At the DFT-PBEsol level, hexagonal close-packed nickel shows a ν_VRH of 0.327, a longitudinal wave velocity of the polycrystalline aggregate of 6.067 km/s, a transverse acoustic velocity v_T in polycrystalline form of 3.078 km/s and an elastic Debye temperature θ_D of 470.6 K. In experiments on Ni (Fm-3m), the longitudinal speed of sound is 5850 m/s, or 5.85 km/s and the Debye temperature is 440 K (calorimetric, low-temperature limit). In experiments on Ni (fcc, Fm-3m), the Poisson's ratio is 0.31 and the transverse speed of sound is 3080 m/s.

According to PET-MAD-S 1.6 (machine-learned potential), InY3N4 in Pm-3m, No. 221 has an atomic volume of 14 Å³ per atom.

At the DFT-r2SCAN level, an atomically thin sheet of Mo2HfSe5Te shows an E_vac − E_F of 5.1 eV.

According to DFT-PBE, ordered TiGa0.5Al0.5 in P4/mmm, No. 123 (+1.5% biaxial strain in the (001) plane) has a lattice constant a of 2.869 Å, a c lattice constant of 7.902 Å, a ρ of 4.914 g cm⁻³, a mean nearest-neighbour distance of 2.820 Å, a minimum distance from Ti to its nearest neighbors of 2.809 Å and a longest Ti bond length in the first coordination shell of 2.869 Å.

At the DFT-PBE level, Al7Ni3 in Im-3m, No. 229 (on the lattice of Pt3Al7) shows a calculated bandgap of 0.0 eV.

According to DFT-PBE, cubic cadmium fluoride (+2% biaxial strain in the (111) plane) has a lattice constant a of 5.518 Å, a ρ of 5.954 g cm⁻³, a mean nearest-neighbour distance of 2.329 Å, a minimum distance from Cd to its nearest neighbors of 2.329 Å, a longest Cd bond length in the first coordination shell of 2.409 Å and a lattice strain perpendicular to the (111) planes of -2.595 %. In the lab, unstrained CdF2 (Fm-3m) shows a density of 6.33 g/cm³ (298 K). In the lab, unstrained CdF2 (cF12, Fm-3m) shows a = 5.39 Å.

According to DFT-PBEsol, Zr2AlKO6 in P4/mmm, No. 123 has an atomic volume of 13 Å³ per atom.

According to r2SCAN+D3(BJ), AlBN2 in Imm2, No. 44 (+1.6% uniaxial strain along [010], other dimensions held) has a mean nearest-neighbour distance of 1.623 Å, a minimum distance from N to its nearest neighbors of 1.472 Å and a longest N bond length in the first coordination shell of 1.852 Å.

According to DFT-PBE, lithium scandate in P3m1, No. 156 (on the lattice of LiAlO2) (remark: without LO-TO splitting) has a highest Γ-point phonon frequency of 749 cm-1.

At the DFT-PBEsol level, CuRhCo6Ta4 in Cm, No. 8 (-0.8% biaxial strain in the (100) plane) shows a magnetic moment per atom of 0.2 μ_B/atom.

At the rev-vdW-DF2 level, CdSnSeTe in Pm, No. 6 shows a formation energy from the elements of -0.4 eV atom⁻¹.

At the DFT-PBE level, ordered LiTa0.5Nb0.5O3 in P4mm, No. 99 shows an ε(0) of 42.

According to DFT-PBE, VMo3 in Cmmm has a calculated bandgap of 0.0 eV.

At the DFT-PBEsol level, AuCuAl4 in Cccm (-1.2% uniaxial strain along [100]) shows a lattice constant a of 4.974 Å, a unit-cell edge length b of 8.777 Å, a c lattice constant of 8.652 Å, a ρ of 6.479 g cm⁻³, a mean nearest-neighbour distance of 2.579 Å and a minimum distance from Cu to its nearest neighbors of 2.487 Å.

According to r2SCAN+D4, calcium carbide in R-3m, No. 166 has a calculated bandgap of 3.1 eV.

At the mBJ level, orthorhombic perovskite magnesium metagermanate (+3% uniaxial strain along [001], other dimensions held) shows an electron effective mass m* of 0.45 m_0.

According to GFN1-xTB (tight binding), CuPt-ordered In2PAs in R3m (-1% biaxial strain in the (0001) plane) has an atomic volume of 27 Å³ per atom.

At the GFN1-xTB (tight binding) level, HfTi3O8 in Cm shows an atomic volume of 11 Å³ per atom.

According to DFT-PBEsol, ordered Ge0.25Si0.75 in Cm, No. 8 (remark: doubtful) has an electron effective mass m* of 0.27 m_0.

According to DFT-PBEsol, aluminum niobate in Pbcn, No. 60 has a min. optical phonon freq. at Γ (imag. as negative) of 94.74 cm-1, a mean electronic dielectric constant ε_∞ of 5.523 and a directionally averaged long-wavelength refractive index of 2.350.

According to MS2, AuMgNa4 in I422, No. 97 has a D(E) averaged from about 0.2 eV below to about 0.2 eV above E_F of 0.396 states/eV per atom.

At the rigid-ion Morse (force field) level, quartz-type germanium dioxide (+0.75% uniaxial strain along [11-20]) shows an atomic volume of 17 Å³ per atom. When unstrained GeO2 (P3121) is measured, the volume is 13.54 Å³/atom (298 K, diffraction).

At the DFT-PBEsol level, ZrS2 in P21/c shows a lattice constant a of 6.043 Å, a unit-cell edge length b of 6.346 Å, a c lattice constant of 6.299 Å, a ρ of 4.328 g cm⁻³, a mean nearest-neighbour distance of 2.521 Å and a β (conventional cell) of 99.28 °. In the lab, ZrS2 (C6 (CdI2 type), P-3m1) shows a density of 3.87 g/cm³ (298 K).

At the revPBE level, PbB2CGe in Ima2, No. 46 (at 9 GPa) shows a D(E) averaged from about 0.2 eV below to about 0.2 eV above E_F of 0.148 states/eV per atom.